Calculated properties

At the r2SCANh level, Bi4As2Se3 (P-3m1) (-0.75% uniaxial strain along [1-100]) shows a calculated minimum vertical band gap of 0.943 eV.
According to hybrid DFT (HSE06), AgCuCl6 (R-3) (remark: doubtful) has a calculated minimum vertical band gap of 0.637 eV.
At the r2SCAN0 level, Cs2Zn2BiP (P-6m2, hexagonal) shows a calculated minimum vertical band gap of 0.548 eV.
According to HSE06+D3, C4Cl3CoO4Sn (R3) has a calculated minimum vertical band gap of 4.486 eV.
According to HSE06+D3, C18H10Cl2 (P-1, triclinic) (under an applied pressure of 1 GPa) has a calculated minimum vertical band gap of 1.743 eV.
According to DFT (PBEsol), ordered PbSn2Se2.5Te0.5 (P3m1, trigonal) has a calculated minimum vertical band gap of 0.225 eV.
According to r2SCANh, wurtzite CdTe (P63mc) (+4.5% shear strain between [0001] and [11-20]) has a calculated minimum vertical band gap of 1.625 eV. In the lab, CdTe (P63mc) shows a band gap of 1.47 eV (film, UV-Vis absorption).
According to PBE0, Pb2SnZr3O9 (P4/mmm, tetragonal) (at the lattice parameters of Pb2SnTi3O9) has a calculated minimum vertical band gap of 3.659 eV.
At the AM05 level, PtS (P4_2/m, tetragonal) shows a calculated minimum vertical band gap of 0.256 eV. In the lab, PtS (tetragonal, B17, P42/mmc) shows a band gap of 0.64 eV (polycrystal, thermal gap, p-type).
According to GW (G₀W₀@HSE06), FeO4 (I-42m, tetragonal) has a calculated minimum vertical band gap of 4.582 eV.
According to DFT-LDA, ordered Al2Zr0.5Hf0.5O5 (Amm2, orthorhombic) has a calculated minimum vertical band gap of 4.944 eV.
According to hybrid DFT (HSE06), SrTe3 (P-421m) has a calculated minimum vertical band gap of 1.590 eV.
At the hybrid DFT (HSE06) level, Ba2MgUO6 (Fm-3m, cubic) (under biaxial strain of +3% in the (111) plane) shows a calculated minimum vertical band gap of 3.884 eV.
According to DD-r2SCANH, hexagonal La2O3 (P-3m1) has a calculated minimum vertical band gap of 6.176 eV. When La2O3 (C-form, Ia-3) is measured, the optical gap is 5.6 eV (film, onset of strong absorption, UV absorption edge).
According to DFT-LDA, Pb4CdS5 (R-3m, rhombohedral) has a calculated minimum vertical band gap of 0.556 eV.
At the DD-r2SCANH+SOC level, CS2 (Pbcn, orthorhombic) shows a calculated minimum vertical band gap of 5.727 eV.